Crystal & Symmetry & lab value & Functional & Result \\
\hline
I$_{6}$Na$_{3}$Y & No. 146 & - & HSE06 hybrid DFT & calculated bandgap energy 4.32 eV \\
LiMgSn4 & P4/mmm & - & r2SCAN meta-GGA & width of the spectral range with hyperbolic behavior 0.00 eV; chroma √(a*² + b*²) 1; lightness L* 92; colour coordinate a* 1; CIE b* 1; lowest plasma energy ħω_p over all polarisations 5.39 eV \\
BaO & No. 194 & BaO (Fm-3m): cohesive energy 233.3 kcal/mol (experimental atomization energy per formula unit); BaO (cubic, Fm-3m): density 5.992 g/cm³ (single crystal, 298 K) & r2SCAN meta-GGA & crystal density 6.04 g/cc; cohesive energy per atom 5.19 eV atom⁻¹ \\
orthorhombic GaZn2PS2 & Imm2, No. 44 & - & r2SCAN+rVV10 & average electron effective mass 0.19 mₑ \\
HPd$_{3}$Sc & No. 221 & - & DFT (PBEsol) & Allen–Dynes logarithmic average frequency 15.2 meV; λ⟨ω²⟩ 59 meV² \\
monoclinic Nd$_{2}$O$_{7}$Ti$_{2}$ & No. 4 & Nd2O7Ti2 (P21/m): density 5850 kg/m³ & r2SCAN meta-GGA & crystal density 6.04 g/cc; energy above the lowest-energy combination of other phases -31 meV/atom \\
OPb & No. 129 & smallest direct gap 2.84 eV (300 K, optical absorption) & HSE06 hybrid DFT & calculated E$_{g}$^dir 2.97 eV \\
α-HfIN & - & - & r2SCAN meta-GGA & m*$_{DOS}$,e 1.23 mₑ; effective electron mass m$_{n}$* in the direction of lowest mass 0.29 mₑ; CB to CB+1 separation ΔE at the CBM k-point 1.68 eV; hole density-of-states effective mass 0.67 mₑ; hole effective mass in the lightest direction 0.18 mₑ; largest principal effective mass of holes 1.72 mₑ \\
GaH$_{4}$Na & No. 63 & - & G₀W₀@r2SCAN (with r2SCAN's spin-orbit coupling added) & calculated direct bandgap E$_{g}$,dir (G0W0 with SOC) 8.05 eV; calculated energy difference between the lowest direct and fundamental quasiparticle gaps (G₀W₀ including spin–orbit coupling) 0.32 eV \\
NaPb$_{7}$S$_{8}$ & No. 123 & - & r2SCAN meta-GGA & cell volume per atom 25.7 A^3/atom \\
Tl2Mo2O7 & P-1 & - & r2SCAN+rVV10 & crystal density 6.35 g/cc; cohesive energy per atom 5.17 eV atom⁻¹ \\
Ra3BaI8 & Pm-3m & - & r2SCAN+rVV10 & net spin moment 0.00 μB per atom \\